La5Ti4O15 (P-3c1): theory against experiment

### Volume
| source | value | notes |
|---|---|---|
| r2SCAN | 12.26 Å³/atom | calculated |
| lab | 12.33 Å³/atom | 293 K, diffraction |